## AlGa3O6 [Cm], +1% uniaxial strain along [001]
GFN1-xTB (tight binding) results
mean atomic volume: 11.1 Å³/atom

## CoNiO2 [R-3m], -0.75% [0001] uniaxial strain
DFT (PBEsol) results
mean atomic volume: 8.8 Å³/atom

## rock-salt NbC, -1.5% biaxial strain parallel to (111)
MEAM (force field) results
mean atomic volume: 11.6 Å³/atom
observed: unstrained NbC (Fm-3m): volume = 11.16 Å³/atom (diffraction)

## In3GaN4 [Cm], -1.2% biaxial strain in the (100) plane
SevenNet-l3i5+D3(BJ) (machine-learned potential) results
mean atomic volume: 14.4 Å³/atom

## CdSn5S6 [Cmm2]
rVV10 results
mean atomic volume: 26.2 Å³/atom

## Ta2NbW2C5 [R-3m]
DFT (PBEsol) results
mean atomic volume: 10.7 Å³/atom

## ScZr2V [Pmm2]
DFT (PBE) results
mean atomic volume: 21.2 Å³/atom

## LaYO2F2 [R3m]
SevenNet-0 (machine-learned potential) results
mean atomic volume: 14.9 Å³/atom

## Ga3As2Sb [I-4m2]
DFT (PBEsol) results
mean atomic volume: 24.6 Å³/atom

## Hf3Si3N8 [R3]
CHGNet 0.3.0 (machine-learned potential) results
mean atomic volume: 12.0 Å³/atom

## PbSnBi2 [R3m], under 6 GPa pressure
DFT-LDA results
mean atomic volume: 28.0 Å³/atom

## ordered Ge0.5Si0.5O2 [P21]
DFT (PBEsol) results
mean atomic volume: 14.8 Å³/atom